Computed values

Crystal  Space group  Case  Method  Remark  Result  lab value
Hf4Zr3Ti3Cu2  R-3m  -  PBEsol  -  formation energy per atom 0.07 eV per atom  -
WMo3S3Se5  Pm  Te substituting for Se (site 4 of 5), 1 in 10  GW (G0W0@r2SCAN)  -  theoretical largest eigenvalue gap in the neighborhood of the Fermi level 1.242 eV; theoretical energy gap between occupied and unoccupied states 1.242 eV  -
RhSn4  I41/acd  (001) surface, 11.6 Å film  PBEsol  -  work function Φ 4.23 eV  -
triclinic SrI4  P-1, no. 2  neutral I vacancy (V_I) (next to 1 I and 3 Sr), 30-atom cell  PBEsol  -  net spin magnetisation per cell 1 Bohr magnetons; largest on-site spin moment 0.399 Bohr magnetons  -
PbSnS2  P-1  neutral S-on-Sn antisite, 32-atom cell  r2SCAN  doubtful: the cells may differ in a second way, such as a distortion that only some of them made, so their differences needn't come from the stated change  maximum atomic displacement in the host lattice 0.718 Å  -
orthorhombic LaFeO3  Imma, no. 74  neutral Fe vacancy (V_Fe), 40-atom cell, from the pure elements  r2SCAN  -  E_form 2.96 eV  -
trigonal WMoS2Se2  P3m1, no. 156  Sb at the Se position (Sb_Se) (next to 3 W), 12.5% Sb  HSE06+D3(BJ)  -  theoretical largest eigenvalue gap in the neighborhood of the Fermi level 0.756 eV; theoretical energy gap between occupied and unoccupied states 0.000 eV  WMoS2Se2 (alloy, P63/mmc): optical gap 1.74 eV (nanostructure, UV-Vis absorbance)
W2Rh9Zn  P4/mmm  Li substituting for Zn, 1 in 4  r2SCAN+D3(BJ)-ATM  -  D(E) averaged from about 0.4 eV below to about 0.4 eV above E_F 0.714 states/eV per atom  -
orthorhombic Si2GeSn  Fmm2, no. 42  -  EV93  -  theoretical lowest direct band-gap energy E_dir 0.446 eV  -
monoclinic Sn2GeZnO4  Pm, no. 6  -  LDA  -  conduction-band effective mass 0.42 m0  -
tetragonal Ba2Sr2P2O(100) surface  I4/mmm, no. 139  4.8 Å film  r2SCAN+D4  -  theoretical lowest direct band-gap energy E_dir 1.009 eV  -
monoclinic ScBi3O6  P2_1/c, no. 14  neutral Sc vacancy (V_Sc), 40-atom cell, from the pure elements  SevenNet-0 (machine-learned potential)  -  E_form 9.58 eV  -
monoclinic NaH2I  P2_1/m, no. 11  atomically thin sheet, 3 layers  r2SCAN+D3(BJ)  doubtful: the cell may not be fully relaxed  theoretical bandgap energy 5.29 eV  -
orthorhombic HfPd6Zn5  Cmmm, no. 65  -  HSE06  -  D(E) averaged from about 0.4 eV below to about 0.4 eV above E_F 0.236 states/eV per atom  -
trigonal AgInSe2(11-20) surface  P3m1, no. 156  6.4 Å film  LDA  -  ionization energy 5.46 eV  -
orthorhombic CdHgAs4  F222, no. 22  -  r2SCAN  -  theoretical bandgap energy 0.00 eV  -
NbMo6  R-3m  (0001) surface, 12.7 Å film  SCAN+rVV10  -  D(E) averaged from about 0.2 eV below to about 0.2 eV above E_F 0.882 states/eV per atom  -
monoclinic NaBaTa2O6  C2/m, no. 12  S at the O position (S_O) (site 2 of 2), 1 in 18  PBEsol  -  substitutional energy 3.87 eV  -
tetragonal NbSi4C5  I-4m2, no. 119  B at the C position (B_C) (site 2 of 3), 1 in 25  PBEsol  -  D(E) averaged from about 0.4 eV below to about 0.4 eV above E_F 0.250 states/eV per atom  -
8H-ZnS  P63mc  Ir substituting for Zn (site 4 of 4), 1 in 24  PBEsol  doubtful: the moment doesn't fit the electron count, so bands are partly filled on this k-mesh  net spin magnetisation per cell 2.75 Bohr magnetons; largest on-site spin moment 1.218 Bohr magnetons  -
Nb4B2SnAs  P-6m2  (11-20) surface, 6.6 Å film  r2SCAN  -  work function Φ 4.01 eV  -
tetragonal HfNbSn  I4/mmm, no. 139  -  r2SCAN  -  a 4.053 Å; cell length c 15.26 Å; mass density 10.34 g/cm3; mean nearest-neighbour (NN) spacing 2.890 Å; minimum interatomic distance 2.866 Å  -
L12 VIr3  -  Au at the vanadium position (Au_V), 1 in 8  PBEsol  -  D(E) averaged from about 0.4 eV below to about 0.4 eV above E_F 0.711 states/eV per atom  -
greenockite (CdS)  -  Ge at the Cd position (Ge_Cd), 1 in 18  optB88-vdW  doubtful: it includes the strain energy of another functional's geometry  substitutional energy 1.28 eV  -